3R-molybdenum ditelluride (R3m, #160) (+3% (0001) biaxial strain, out-of-plane dimension fixed) was studied in GW (G₀W₀@r2SCAN), where its computed direct gap E_g,dir equals 1.171 eV. When unstrained MoTe2 (P63/mmc) is measured, the smallest direct gap is 1.03 eV (room-temperature photoluminescence). ordered InSe0.75S0.25 (R3m, #160) (-1% (0001) biaxial strain) was studied in MS1, where its computed direct gap E_g,dir equals 1.048 eV. Within PBEsol0, S2 Sc2 Te1 (Immm, #71) (+4.5% (100) biaxial strain) is found to have a computed direct gap E_g,dir of 2.708 eV. Within PBEsol+D3(BJ), As1 Ga1 In5 P5 (P3m1, #156) (-1% (11-20) biaxial strain) (remark: doubtful: the gap is so narrow that the bands may be crossed or inverted) is found to have a computed direct gap E_g,dir of 0.128 eV. Lu1 Na1 Te2 (P-3m1, #164) was studied in HSE06 hybrid DFT, where its computed direct gap E_g,dir equals 2.932 eV. Within HSE06 hybrid DFT, Be3Cd3S5Se (P3m1) is found to have a computed direct gap E_g,dir of 2.396 eV. Al1 Hg1 Se1 (P-6m2, #187) was studied in PBE0-1/3, where its computed direct gap E_g,dir equals 1.845 eV. Within HSE06 hybrid DFT, Mg1 O4 Sn3 (Amm2, #38) is found to have a computed direct gap E_g,dir of 2.940 eV and an orientationally averaged effective hole mass (harmonic average) of 0.730 m₀.